Al2InGa in P4/mmm
functional: SG4
lowest optical phonon at the zone centre (negative if imaginary): 48.56 cm⁻¹

Cu2In2TeS3 in C2
functional: optB88-vdW
remark: doubtful: it includes the strain energy of another functional's geometry
energy of mixing from CuInS2 and CuInTe2 in the I-42d structure: 24.16 meV/atom

PdIn2 in I4/mcm
functional: mBEEF
volume: 20.4 Å³/atom

ordered Ge₀.₁₂₅Si₀.₈₇₅ in Cm, (001) in-plane biaxial strain of -1.6%
functional: LC-ωPBE
theoretical band gap: 5.07 eV

ordered LaAlSe₀.₅S₁.₅ in Pm
functional: DFT (r2SCAN)
density: 4.697 g/cm³
mean distance to the nearest neighbour: 2.582 Å
lattice constant a: 5.882 Å
lattice constant b: 4.020 Å
lattice constant c: 8.064 Å
β of the conventional cell: 110.0 °

chalcopyrite-type zinc germanium phosphide, under +3.38% shear between [100] and [001]
functional: r2SCAN+D3(BJ)
remark: without LO-TO splitting
highest zone-center phonon frequency: 404 cm-1
measured: unstrained ZnGeP2 (I-42d): highest zone-centre phonon = 399 cm⁻¹ (optical phonon spectroscopy)

MnIr₂Ga in Fm3̄m
functional: DFT (PBEsol)
density of states within about 0.2 eV of the Fermi level: 0.634 states/eV per atom
mean Fermi velocity: 2.641 10⁵ m/s
spin polarisation near the Fermi level: 94.57 %
largest spin moment on one atom: 3.375 μB

CaZn₂GaAl in C2
functional: PET-OMat-S (machine-learned potential)
volume: 19.5 Å³/atom

Sc₄LiCu in Cmmm
functional: DFT-LDA
remark: doubtful: it includes the strain energy of another functional's geometry
formation energy: 0.03 eV/atom

Pb₃SrO₄ in Cmmm
functional: DFT (r2SCAN)
remark: doubtful: the gap is so narrow that the bands may be inverted
hole mass (harmonic mean over directions): 0.097 m_e

A15 tungsten, +2.4% biaxial strain in (110), no Poisson relaxation
functional: GFN1-xTB (tight binding)
lowest optical phonon at the zone centre (negative if imaginary): 17.56 cm⁻¹

Ta2WAl in Fm-3m
functional: hybrid DFT (HSE06)
density of states within about 0.2 eV of the Fermi level: 0.988 states/eV per atom
mean Fermi velocity: 2.882 10⁵ m/s
elastic constant C11: 196.1 GPa
elastic constant C12: 224.7 GPa
elastic constant C44: 96.20 GPa